Computed values

| Formula | Space group | Functional | Remark | Result | experimental value |
|---|---|---|---|---|---|
| IrRhSn4 | P4/mmm, no. 123 | PET-OMat-S (machine-learned potential) | - | C44 21.12 GPa; Voigt-Reuss-Hill Poisson ratio ν_VRH 0.398; isotropic aggregate VP 3.715 km/s; polycrystalline transverse sound velocity 1.529 km/s; Debye temperature ΘD from the average sound velocity 183.6 K | - |
| Sc8Si4TeSe3 | R-3m | PBEsol | - | C44 65.94 GPa; Voigt-Reuss-Hill Poisson ratio ν_VRH 0.276; isotropic aggregate VP 5.656 km/s; polycrystalline transverse sound velocity 3.145 km/s; Debye temperature ΘD from the average sound velocity 381.7 K | - |
| La4AsS3 | R-3m | PET-OMat-S (machine-learned potential) | - | C44 56.85 GPa; Voigt-Reuss-Hill Poisson ratio ν_VRH 0.291; isotropic aggregate VP 4.639 km/s; polycrystalline transverse sound velocity 2.519 km/s; Debye temperature ΘD from the average sound velocity 280.8 K | - |
| CrPd5As | P4/mmm, no. 123 | PET-OMat-S (machine-learned potential) | not the ground state | C44 69.02 GPa; Voigt-Reuss-Hill Poisson ratio ν_VRH 0.343; isotropic aggregate VP 4.668 km/s; polycrystalline transverse sound velocity 2.284 km/s; Debye temperature ΘD from the average sound velocity 304.0 K | - |
| Ta2Nb2VC5 | R3m, no. 160 | MACE-MPA-0 (machine-learned potential) | - | C44 223.4 GPa; Voigt-Reuss-Hill Poisson ratio ν_VRH 0.256; isotropic aggregate VP 7.675 km/s; polycrystalline transverse sound velocity 4.395 km/s; Debye temperature ΘD from the average sound velocity 655.5 K | - |
| Na3AsSe3 | R3c, no. 161 | SevenNet-l3i5 (machine-learned potential) | - | C44 7.05 GPa; Voigt-Reuss-Hill Poisson ratio ν_VRH 0.332; isotropic aggregate VP 2.685 km/s; polycrystalline transverse sound velocity 1.348 km/s; Debye temperature ΘD from the average sound velocity 151.0 K | - |
| CaNi2GeSi | P4/nmm, no. 129 | PBEsol | - | C44 57.74 GPa; Voigt-Reuss-Hill Poisson ratio ν_VRH 0.322; isotropic aggregate VP 5.636 km/s; polycrystalline transverse sound velocity 2.890 km/s; Debye temperature ΘD from the average sound velocity 388.3 K | - |
| rock salt neptunium nitride | - | PBEsol | - | C44 61.69 GPa; max. atomic spin moment ms 2.374 μB; Voigt-Reuss-Hill Poisson ratio ν_VRH 0.309; isotropic aggregate VP 4.589 km/s; polycrystalline transverse sound velocity 2.410 km/s; Debye temperature ΘD from the average sound velocity 334.7 K | ordered moment = 1.4 μB (for Np, on a polycrystal) |
| TiAg4Cu5 | P3m1, no. 156 | EAM (force field) | - | C44 28.75 GPa; Voigt-Reuss-Hill Poisson ratio ν_VRH 0.372; isotropic aggregate VP 4.157 km/s; polycrystalline transverse sound velocity 1.879 km/s; Debye temperature ΘD from the average sound velocity 255.6 K | - |
| VRh8 | I4/mmm, no. 139 | PET-OMAD-S (machine-learned potential) | - | C44 201.7 GPa; Voigt-Reuss-Hill Poisson ratio ν_VRH 0.248; isotropic aggregate VP 6.390 km/s; polycrystalline transverse sound velocity 3.700 km/s; Debye temperature ΘD from the average sound velocity 515.4 K | - |
| TiCoNiAl | P4222, no. 93 | MACE-MPA-0 (machine-learned potential) | - | C44 87.44 GPa; Voigt-Reuss-Hill Poisson ratio ν_VRH 0.363; isotropic aggregate VP 6.029 km/s; polycrystalline transverse sound velocity 2.799 km/s; Debye temperature ΘD from the average sound velocity 402.7 K | - |
| AgTlO2 | R-3m, no. 166 | SevenNet-0 (machine-learned potential) | - | C44 4.66 GPa; Voigt-Reuss-Hill Poisson ratio ν_VRH 0.411 | - |